Calculated properties

Ru, +2.25% biaxial strain in the (10-10) plane
functional: DFT (PBEsol)
density of states N(E) averaged over approximately E$_{F}$ ± 0.2 eV: 0.843 states/eV per atom
mean Fermi velocity ⟨v$_{F}$⟩: 6.312 10⁵ m/s
strain energy per atom: 29.67 meV atom⁻¹
average in-plane stress (tensile positive): 14.87 GPa

Y$_{3}$Sc$_{3}$FeSb$_{2}$ (Amm2, no. 38)
functional: DFT (PBEsol)
density of states N(E) averaged over approximately E$_{F}$ ± 0.2 eV: 1.026 states/eV per atom

TiWAl (Fmm2)
functional: DFT (PBEsol)
density of states N(E) averaged over approximately E$_{F}$ ± 0.2 eV: 0.819 states/eV per atom

CuSn$_{2}$CdO$_{4}$ (Pm, no. 6)
functional: DFT-LDA
density of states N(E) averaged over approximately E$_{F}$ ± 0.2 eV: 0.144 states/eV per atom

Pt$_{2}$GaSb (Pmn2$_{1}$, no. 31), +2.4% biaxial strain in the (001) plane
functional: WC
density of states N(E) averaged over approximately E$_{F}$ ± 0.2 eV: 0.289 states/eV per atom
strain energy per atom: 10.43 meV atom⁻¹
average in-plane stress (tensile positive): 3.704 GPa

PbZnSiS$_{4}$ (R3m, no. 160), -1.5% biaxial strain in the (0001) plane
functional: PBE+D3(BJ)
density of states N(E) averaged over approximately E$_{F}$ ± 0.2 eV: 0.237 states/eV per atom
strain energy per atom: 3.994 meV atom⁻¹
average in-plane stress (tensile positive): -1.903 GPa

rock salt ZnTe (Fm-3m, no. 225)
functional: DFT-LDA
density of states N(E) averaged over approximately E$_{F}$ ± 0.2 eV: 0.462 states/eV per atom
mean Fermi velocity ⟨v$_{F}$⟩: 6.531 10⁵ m/s
VRH shear modulus G: 27.13 GPa
aggregate Young's modulus Y (VRH): 72.04 GPa
elastic constant C$_{11}$: 131.8 GPa
elastic constant C$_{12}$: 38.69 GPa
observed: ZnTe (F-43m): shear modulus 23.5 GPa, Young's modulus 61.1 GPa

CdSnSbBi (Pmm2, no. 25)
functional: DFT-LDA
density of states N(E) averaged over approximately E$_{F}$ ± 0.2 eV: 0.461 states/eV per atom
mean Fermi velocity ⟨v$_{F}$⟩: 6.935 10⁵ m/s

CaMnBi$_{2}$ (P4/nmm, no. 129)
functional: PW91
remark: not the ground state
density of states N(E) averaged over approximately E$_{F}$ ± 0.2 eV: 0.695 states/eV per atom
spin polarization near E$_{F}$: -24.74 %
maximum site-projected spin moment: 4.060 μB
observed: ordered moment 3.68 μB (single crystal, for Mn, 50 K, single-crystal neutron diffraction)

Ni3Ag2CuSn2 (Pmm2), +2% biaxial strain in the (001) plane
functional: r2SCAN meta-GGA
density of states N(E) averaged over approximately E$_{F}$ ± 0.2 eV: 0.473 states/eV per atom
strain energy per atom: 1.695 meV atom⁻¹
average in-plane stress (tensile positive): 0.589 GPa

fluorite PrO$_{2}$, at 4 GPa
functional: rSCAN
density of states N(E) averaged over approximately E$_{F}$ ± 0.2 eV: 1.505 states/eV per atom
mean Fermi velocity ⟨v$_{F}$⟩: 0.937 10⁵ m/s
spin polarization near E$_{F}$: 100 %
maximum site-projected spin moment: 1.251 μB
observed: PrO2 (Fm-3m) at ambient pressure: ordered moment 0.6 μB (for Pr, low temperature, approximate value)

Au$_{2}$PdInSn$_{4}$ (P2/m, no. 10)
functional: WC
density of states N(E) averaged over approximately E$_{F}$ ± 0.2 eV: 0.429 states/eV per atom

RuPtPdNi (Pmmm, no. 47)
functional: DFT-LDA
density of states N(E) averaged over approximately E$_{F}$ ± 0.2 eV: 1.452 states/eV per atom
mean Fermi velocity ⟨v$_{F}$⟩: 3.116 10⁵ m/s

B2 HfCo (Pm-3m, no. 221), at 4 GPa
functional: DFT (PBEsol)
remark: not the ground state
density of states N(E) averaged over approximately E$_{F}$ ± 0.2 eV: 1.012 states/eV per atom
mean Fermi velocity ⟨v$_{F}$⟩: 3.757 10⁵ m/s
spin polarization near E$_{F}$: -11.77 %
orientation-averaged ρλ product: 6.449 10⁻¹⁶ Ω m²

Si$_{2}$C$_{3}$ (Imma, no. 74)
functional: optB86b-vdW
remark: doubtful: the k-mesh, or the interpolation on it, may be too coarse
density of states N(E) averaged over approximately E$_{F}$ ± 0.2 eV: 0.240 states/eV per atom

Ni3P (P63/mmc), on the lattice of Ni3As
functional: revPBE
density of states N(E) averaged over approximately E$_{F}$ ± 0.2 eV: 0.952 states/eV per atom

SrCaCu$_{2}$Se$_{4}$ (P4/mmm, no. 123)
functional: r2SCAN meta-GGA
density of states N(E) averaged over approximately E$_{F}$ ± 0.2 eV: 0.291 states/eV per atom

GaAlB$_{2}$N$_{4}$ (P3m1, no. 156)
functional: PBE+D3(BJ)
density of states N(E) averaged over approximately E$_{F}$ ± 0.2 eV: 0.336 states/eV per atom

GeSb$_{2}$Se$_{4}$ (R-3m, no. 166), -1.5% biaxial strain in the (0001) plane
functional: r2SCAN meta-GGA
remark: doubtful
density of states N(E) averaged over approximately E$_{F}$ ± 0.2 eV: 0.357 states/eV per atom

LaInSb (I41md), at 1.5 GPa
functional: LDA+SOC
density of states N(E) averaged over approximately E$_{F}$ ± 0.2 eV: 0.436 states/eV per atom

V$_{6}$SiGe (P-6m2, no. 187)
functional: DFT (PBE)
density of states N(E) averaged over approximately E$_{F}$ ± 0.2 eV: 1.202 states/eV per atom

HfPdTe4 (P2/m)
functional: DFT (PBEsol)
density of states N(E) averaged over approximately E$_{F}$ ± 0.2 eV: 0.531 states/eV per atom

MoCoZn$_{2}$ (P4/mmm, no. 123), +6.75% shear strain between [001] and [110]
functional: RPBE
density of states N(E) averaged over approximately E$_{F}$ ± 0.2 eV: 1.019 states/eV per atom
mean Fermi velocity ⟨v$_{F}$⟩: 2.630 10⁵ m/s
spin polarization near E$_{F}$: -50.58 %
maximum site-projected spin moment: 1.523 μB

HfZrTiTe$_{6}$ (P3m1, no. 156)
functional: DFT-LDA
density of states N(E) averaged over approximately E$_{F}$ ± 0.2 eV: 0.389 states/eV per atom

Ni
functional: DFT-LDA
density of states N(E) averaged over approximately E$_{F}$ ± 0.2 eV: 1.632 states/eV per atom
mean Fermi velocity ⟨v$_{F}$⟩: 2.906 10⁵ m/s
spin polarization near E$_{F}$: -77.90 %
VRH shear modulus G: 115.7 GPa
aggregate Young's modulus Y (VRH): 301.6 GPa
elastic constant C$_{11}$: 351.3 GPa
observed: shear modulus 77 GPa (annealed), Young's modulus 205 GPa (fcc, 288 K), C11 251 GPa (298 K)

NbSSe, two-dimensional (2D) nanosheet
functional: DFT (PBEsol)
density of states N(E) averaged over approximately E$_{F}$ ± 0.2 eV: 0.890 states/eV per atom
mean 2D Young's modulus: 89.80 N/m

LiAgCuTe$_{2}$ (C2/m, no. 12)
functional: r2SCAN meta-GGA
density of states N(E) averaged over approximately E$_{F}$ ± 0.2 eV: 0.336 states/eV per atom

Co$_{3}$Ge$_{2}$S$_{2}$ (R-3m, no. 166), -1.2% uniaxial strain along [0001]
functional: DFT (PBEsol)
density of states N(E) averaged over approximately E$_{F}$ ± 0.2 eV: 0.602 states/eV per atom
spin polarization near E$_{F}$: 16.61 %
maximum site-projected spin moment: 0.182 μB
strain energy per atom: 1.208 meV atom⁻¹
uniaxial stress σ (positive in tension): -2.714 GPa

FeAs (P6$_{3}$/mmc, no. 194), started as P63/mmc
functional: DFT (PBEsol)
density of states N(E) averaged over approximately E$_{F}$ ± 0.2 eV: 0.888 states/eV per atom
mean Fermi velocity ⟨v$_{F}$⟩: 3.381 10⁵ m/s
spin polarization near E$_{F}$: -33.54 %
maximum site-projected spin moment: 0.918 μB
observed: FeAs (MnP type, Pnma): ordered moment 0.5 μB (for Fe, double helix magnetic order)

Ga$_{2}$Se$_{2}$Te (R-3m, no. 166), on the lattice of Sb2Se2Te
functional: DFT-LDA
density of states N(E) averaged over approximately E$_{F}$ ± 0.2 eV: 0.444 states/eV per atom

TaNbRu6 (P4/mmm), +1.5% uniaxial strain along [100], other dimensions held
functional: DFT-LDA
density of states N(E) averaged over approximately E$_{F}$ ± 0.2 eV: 1.189 states/eV per atom

PtPdGeSi (Pm, no. 6)
functional: SCAN
density of states N(E) averaged over approximately E$_{F}$ ± 0.2 eV: 0.258 states/eV per atom